formula, symmetry, case, measured, functional, remark, result
Ga2TeS, -, "Ge substituting for Ga (next to 1 Ga, 1 S and 2 Te) in a sheet, 1 in 16", -, r2SCAN, doubtful, electron work function 3.90 eV
Fe2O3 (iron(III) oxide), R-3c, -, "Fe2O3 (C2/c): volume 10.07 Å³/atom (293 K, diffraction)", rigid-ion Morse (force field), -, cell volume per atom 9.5 A^3/atom
Ca2ScIn3O8, Cm, -, -, HSE06, -, theoretical E_gap 3.98 eV
chalcopyrite zinc tin antimonide, -, -, -, HSE06, -, E_form -0.13 eV atom⁻¹